Computed values

We ran r2SCAN on InGeI2Br (Cm) and found that its lattice parameter a is 14.70 Å, its lattice parameter b is 4.336 Å, its cell parameter along the c axis is 11.93 Å, its calculated density is 4.696 g/cm3, its mean nearest-neighbour (NN) spacing is 2.888 Å and its cell angle beta (conventional cell) is 104.3 °. When ordered InP0.5As0.5 (I-42d) is calculated with r2SCAN, the lattice parameter a is 6.007 Å, the cell parameter along the c axis is 12.01 Å, the calculated density is 5.144 g/cm3 and the mean nearest-neighbour (NN) spacing is 2.583 Å. When BaAgO2 (P4/mmm) is calculated with r2SCAN, the lattice parameter a is 4.273 Å, the cell parameter along the c axis is 3.666 Å, the calculated density is 6.878 g/cm3 and the mean nearest-neighbour (NN) spacing is 2.306 Å. When As1 Ba1 Li1 (P-6m2) is calculated with r2SCAN, the lattice parameter a is 4.519 Å, the cell parameter along the c axis is 4.594 Å, the calculated density is 4.479 g/cm3 and the mean nearest-neighbour (NN) spacing is 2.898 Å. When PdCo8 (I4/mmm) (+1% biaxial strain in the (001) plane) is calculated with r2SCAN, the lattice parameter a is 7.663 Å, the cell parameter along the c axis is 3.503 Å, the calculated density is 9.330 g/cm3, the mean nearest-neighbour (NN) spacing is 2.463 Å, the shortest center-to-vertex distance in the Pd coordination polyhedron is 2.565 Å and the distance from palladium to the furthest atom in its first coordination sphere is 2.590 Å. We ran HSE06 on CsRbHCl (R3m) and found that its lattice parameter a is 4.627 Å, its cell parameter along the c axis is 22.91 Å, its calculated density is 2.989 g/cm3, its mean nearest-neighbour (NN) spacing is 3.211 Å, its shortest center-to-vertex distance in the Rb coordination polyhedron is 3.151 Å and its distance from rubidium to the furthest atom in its first coordination sphere is 3.303 Å. We ran PBEsol on I1 Pt1 Sr2 (P2_1/m) and found that its lattice parameter a is 6.229 Å, its lattice parameter b is 4.488 Å, its cell parameter along the c axis is 9.163 Å, its calculated density is 6.552 g/cm3, its mean nearest-neighbour (NN) spacing is 3.110 Å and its cell angle beta (conventional cell) is 100.3 °. When B11 TiAg (P4/nmm) (+0.8% uniaxial strain along [110]) is calculated with r2SCAN, the lattice parameter a is 2.904 Å, the cell parameter along the c axis is 8.137 Å, the calculated density is 7.536 g/cm3, the mean nearest-neighbour (NN) spacing is 2.842 Å, the shortest center-to-vertex distance in the Ti coordination polyhedron is 2.779 Å and the distance from titanium to the furthest atom in its first coordination sphere is 2.939 Å. When unstrained TiAg (P4/nmm) is measured, a = 2.903 Å. We ran r2SCAN+D3(BJ) on F6 Ge4 S1 (R3) (under 6 GPa) and found that its lattice parameter a is 8.092 Å, its cell parameter along the c axis is 8.413 Å, its calculated density is 4.559 g/cm3, its mean nearest-neighbour (NN) spacing is 1.931 Å, its shortest center-to-vertex distance in the Ge coordination polyhedron is 1.846 Å and its distance from germanium to the furthest atom in its first coordination sphere is 2.041 Å. We ran r2SCAN on HgMoO4 (C2/c) (+1.2% biaxial strain in the (100) plane) (remark: doubtful: two programs disagree under PBEsol) and found that its lattice parameter a is 11.20 Å. Experiment gives HgMoO4 (C2/c) a = 11.282, b = 6.055, c = 5.154 Å (structure determination, on the paper's own axes). When C2 Si1 Ti1 (R3m) (+1% biaxial strain parallel to (0001)) is calculated with r2SCAN, the lattice parameter a is 3.216 Å, the cell parameter along the c axis is 31.81 Å, the calculated density is 3.497 g/cm3, the mean nearest-neighbour (NN) spacing is 1.941 Å, the shortest center-to-vertex distance in the Si coordination polyhedron is 1.883 Å and the distance from silicon to the furthest atom in its first coordination sphere is 1.953 Å. We ran r2SCAN on CsCl-type CsI (Pm-3m) (at 1 GPa) and found that its lattice parameter a is 4.509 Å, its calculated density is 4.705 g/cm3, its mean nearest-neighbour (NN) spacing is 3.905 Å, its shortest center-to-vertex distance in the Cs coordination polyhedron is 3.905 Å, its distance from cesium to the furthest atom in its first coordination sphere is 3.905 Å and its relative volume variation is -6.630 %. In the lab, CsI (CsCl type, Pm-3m) at ambient pressure shows a = 4.57 Å (298 K). In the lab, CsI (cubic, Pm-3m) at ambient pressure shows a density of 4.51 g/cm³ (298 K). We ran r2SCAN on LaPbO2Br (I4mm) (-1% biaxial strain in the (001) plane) and found that its lattice parameter a is 4.061 Å, its cell parameter along the c axis is 13.46 Å, its calculated density is 6.855 g/cm3, its mean nearest-neighbour (NN) spacing is 2.553 Å, its shortest center-to-vertex distance in the Pb coordination polyhedron is 2.366 Å and its distance from lead to the furthest atom in its first coordination sphere is 2.366 Å. We ran r2SCAN+rVV10 on 2H-MoTe2 and found that its lattice parameter a is 3.546 Å, its cell parameter along the c axis is 14.21 Å, its calculated density is 7.538 g/cm3, its mean nearest-neighbour (NN) spacing is 2.724 Å, its shortest center-to-vertex distance in the Mo coordination polyhedron is 2.724 Å and its distance from molybdenum to the furthest atom in its first coordination sphere is 2.724 Å. When it is measured, a = 3.522 Å (2H (α)) and the density is 7.7 g/cm³ (hexagonal, 298 K). We ran r2SCAN on Mg1 Te1 (R3m) (under 1.5 GPa) and found that its lattice parameter a is 4.516 Å, its cell parameter along the c axis is 33.13 Å, its calculated density is 3.880 g/cm3, its mean nearest-neighbour (NN) spacing is 2.763 Å, its shortest center-to-vertex distance in the Te coordination polyhedron is 2.761 Å and its distance from tellurium to the furthest atom in its first coordination sphere is 2.767 Å. Measurements on Mg1 Te1 (wurtzite, P63mc) at ambient pressure find a density of 3.86 g/cm³ (calculated (X-ray) density). We ran r2SCAN+rVV10 on Hf1 Nb1 Se3 Te1 (P3m1) and found that its lattice parameter a is 3.668 Å, its cell parameter along the c axis is 12.78 Å, its calculated density is 7.091 g/cm3 and its mean nearest-neighbour (NN) spacing is 2.670 Å. When MgWRh2 (P4/mmm) is calculated with PBEsol, the lattice parameter a is 2.845 Å, the cell parameter along the c axis is 7.222 Å, the calculated density is 11.76 g/cm3 and the mean nearest-neighbour (NN) spacing is 2.689 Å. We ran r2SCAN on ordered Mg0.8Zn0.2O (I4/mmm) (under 9 GPa) and found that its lattice parameter a is 2.934 Å, its cell parameter along the c axis is 20.74 Å, its calculated density is 4.514 g/cm3, its mean nearest-neighbour (NN) spacing is 2.063 Å, its shortest center-to-vertex distance in the Zn coordination polyhedron is 2.074 Å and its distance from zinc to the furthest atom in its first coordination sphere is 2.106 Å. We ran r2SCAN+D3(BJ) on S5 Te1 Zr3 (P3m1) (under 3 GPa) and found that its lattice parameter a is 3.664 Å, its cell parameter along the c axis is 17.28 Å, its calculated density is 4.642 g/cm3, its mean nearest-neighbour (NN) spacing is 2.581 Å, its shortest center-to-vertex distance in the S coordination polyhedron is 2.512 Å and its distance from sulfur to the furthest atom in its first coordination sphere is 2.561 Å. We ran r2SCAN on Ba3 In2 O6 (I4/mmm) (-1% biaxial strain parallel to (110)) and found that its lattice parameter a is 4.195 Å, its cell parameter along the c axis is 21.44 Å, its calculated density is 6.495 g/cm3, its mean nearest-neighbour (NN) spacing is 2.242 Å, its shortest center-to-vertex distance in the In coordination polyhedron is 2.072 Å and its distance from indium to the furthest atom in its first coordination sphere is 2.133 Å. Measurements on unstrained Ba3 In2 O6 (I4/mmm) find a = 4.187, c = 21.704 Å (diffraction). We ran r2SCAN on ordered In0.5Ga0.5As0.5Sb0.5 (P3m1) and found that its lattice parameter a is 4.311 Å, its cell parameter along the c axis is 7.178 Å, its calculated density is 5.479 g/cm3 and its mean nearest-neighbour (NN) spacing is 2.620 Å. When Al2 In1 N3 (I-4m2) (ε_[110] = +1.5%, uniaxial) is calculated with r2SCAN, the lattice parameter a is 3.245 Å, the cell parameter along the c axis is 13.70 Å, the calculated density is 4.856 g/cm3, the mean nearest-neighbour (NN) spacing is 1.949 Å, the shortest center-to-vertex distance in the Al coordination polyhedron is 1.908 Å and the distance from aluminum to the furthest atom in its first coordination sphere is 1.920 Å. We ran r2SCAN on ordered Hf0.5Zr0.5RuSb (P-4m2) (ε_[110] = +2.4%, uniaxial) and found that its lattice parameter a is 4.489 Å, its cell parameter along the c axis is 6.257 Å, its calculated density is 9.427 g/cm3, its mean nearest-neighbour (NN) spacing is 2.733 Å, its shortest center-to-vertex distance in the Hf coordination polyhedron is 2.728 Å and its distance from hafnium to the furthest atom in its first coordination sphere is 2.728 Å. When Al2 As2 In1 N1 (Cm) (under 12 GPa) is calculated with r2SCAN, the lattice parameter a is 12.31 Å, the lattice parameter b is 3.610 Å, the cell parameter along the c axis is 5.088 Å, the calculated density is 5.298 g/cm3, the mean nearest-neighbour (NN) spacing is 2.087 Å and the shortest center-to-vertex distance in the N coordination polyhedron is 1.846 Å.